Calculated properties

ordered NiSi0.25Ge0.75 (Pm), under 6 GPa pressure | SCAN | computed band-gap energy 0.00 eV
wurtzite cadmium telluride (P6_3mc), under biaxial strain of +1.6% in the (0001) plane, other dimensions fixed | HSE06@PBE | computed band-gap energy 1.44 eV; vs observed: CdTe (P63mc): band gap = 1.47 eV (film, UV-Vis absorption)
orthorhombic silicon disulfide (Ibam) | GW (G0W0@PBEsol) | computed band-gap energy 4.31 eV
Sn2GeSiO8 (I-4) | PBE | computed band-gap energy 1.66 eV